PET-OMat-S (machine-learned potential) run on Cu2ZnGeS4 [Aem2] finished: formation energy = -0.46 eV/atom
r2SCAN+rVV10 run on ordered Ge₀.₈Si₀.₂C [#160], P = 8 GPa finished: volume = 11.4 Å³/atom
DFT (PBEsol) run on LuSbO₃ [#160] finished: volume = 16.5 Å³/atom
GLLB-SC run on CdBeSe₂ [#122] finished: hole mass (harmonic mean over directions) = 0.519 m_e
r2SCAN meta-GGA run on Hg₂AuAg₃O₈ [#2], -2% [100] uniaxial strain finished: volume = 12.9 Å³/atom
CHGNet 0.3.0 (machine-learned potential) run on ordered Sn₀.₂Ge₀.₈Te [#8], -1% [100] uniaxial strain (remark: doubtful) finished: volume = 28.2 Å³/atom
r2SCAN meta-GGA run on Na₃Ba₃As₂Bi [#189], P = 1.5 GPa finished: electron effective mass = 0.30 m_e
HSE03 run on Ti2Cd [P63/mmc] finished: volume = 18.5 Å³/atom [experimental value: Ti2Cd (I4/mmm): volume 18.36 Å³/atom (diffraction)]
PET-OMat-S (machine-learned potential) run on WC-type ZrSe [#187] finished: volume = 20.2 Å³/atom
DFT (PBEsol) run on Al₂InC [#194], P = 6 GPa finished: density of states within about 0.2 eV of the Fermi level = 0.133 states/eV per atom
DFT (PBEsol) run on Ir₂MnMg [#166] finished: volume = 13.8 Å³/atom
HSE06+D3(BJ) run on C₆H₉N₅Pd [#2], P = 8 GPa (remark: doubtful) finished: electron effective mass = 3.36 m_e
r2SCAN+D3(BJ) run on Sn3S2Se4 [P-3m1], P-3m1 order with 17% unlike pairs finished: density = 5.400 g/cm³, mean distance to the nearest neighbour = 2.655 Å, lattice constant a = 3.771 Å, lattice constant c = 18.38 Å
PBEsol+DMFT run on NiIr [#141] finished: largest lasting moment of a d shell in the paramagnet = 0.104 μB, largest instantaneous moment of a d shell = 1.054 μB, mass enhancement of the quasiparticles = 1.276
optB88-vdW run on AlLaBaO₄ [#107] (remark: doubtful) finished: hole mass (harmonic mean over directions) = 1.302 m_e
HSE06 hybrid DFT run on Rh₃Li₂NaTe₆ [#148] finished: volume = 23.1 Å³/atom
WC run on NaSbV₄O₁₂ [#2], ε_biax = +1% in the (001) plane finished: theoretical band gap = 1.44 eV
PET-MAD-S 1.6 (machine-learned potential) run on PbCd₂SiAs₄ [#121] finished: bulk modulus = 56 GPa
PBEsol+DMFT run on Cr3Hf2Ta3C8 [P2/m], +4.5% uniaxial strain along [001] finished: largest lasting moment of a d shell in the paramagnet = 1.315 μB, largest instantaneous moment of a d shell = 2.258 μB, mass enhancement of the quasiparticles = 2.360
DFT (PBEsol) run on CdSr₅ [#123] finished: formation energy = -0.10 eV/atom
SevenNet-0 (machine-learned potential) run on Cu₃BeO₄ [#215] (remark: doubtful: the cell is unstable against strain in DFT) finished: shear modulus (Hill average) = 29.81 GPa, Young's modulus (Hill average) = 83.58 GPa, elastic constant C11 = 164.6 GPa, elastic constant C12 = 130.8 GPa, elastic constant C44 = 43.58 GPa, Poisson's ratio (Hill average) = 0.402
HSE06 hybrid DFT run on TiNbNi2Cu [Ama2] finished: theoretical band gap = 0.00 eV
DFT-LDA run on SnGeO₃ [#11] finished: electron effective mass = 0.46 m_e
HSE06 hybrid DFT run on YLaO₂Te [#107], ε_biax = -0.8% in the (001) plane finished: theoretical smallest direct gap = 3.079 eV, hole mass (harmonic mean over directions) = 0.450 m_e, energy relative to the unstrained cell = 1.596 meV/atom, mean in-plane stress, positive in tension = -1.565 GPa